Task: estimate the HSE06 result for trigonal InGaWO6 [P-31c, no. 163] (-1.5% strain applied along the [0001] axis).
Answer: computed direct gap Eg,dir 4.271 eV, strain energy Es 1.463 meV atom⁻¹ and tension-positive uniaxial stress -2.499 GPa

Q: What does r2SCAN give for tetragonal ScGa2AlN4 [I-4, no. 82]?
A: The Debye temperature ΘD from the average sound velocity is 606.5 K.

Task: estimate the r2SCAN result for hexagonal Sc3RuIr2Al3 [P-62m, no. 189] (-3.6% strain applied along the [0001] axis).
Answer: density of electronic states g(E) within roughly 0.2 eV on either side of the Fermi level 0.739 states/eV per atom, strain energy Es 7.864 meV atom⁻¹ and tension-positive uniaxial stress -4.415 GPa

Task: estimate the rMS-RPBEl result for orthorhombic IrCo2Cu2Al [Imm2, no. 44].
Answer: magnetic moment per atom 0.63 μB/atom

Task: estimate the rVV10 result for C14H8S2 [P21/c].
Answer: incompressibility 14 GPa

Q: What does PBEsol give for tetragonal Y3Ta2N5O2 [I4/mmm, no. 139]?
A: The hole conductivity effective mass (directional harmonic mean) is 0.161 m₀.

Q: What does HSE06 give for W2AlInS8 [Cm]?
A: The a-axis length is 11.38 Å, the lattice constant b is 6.873 Å, the c is 6.258 Å, the density is 5.256 g cm⁻³ and the average nearest-neighbor distance is 2.338 Å.

Experiment gives BiO2 (C2/c) a band gap of 2.0 eV (powder).
Task: estimate the M06-HF result for BiO2 [C2/c].
Answer: computed direct gap Eg,dir 7.996 eV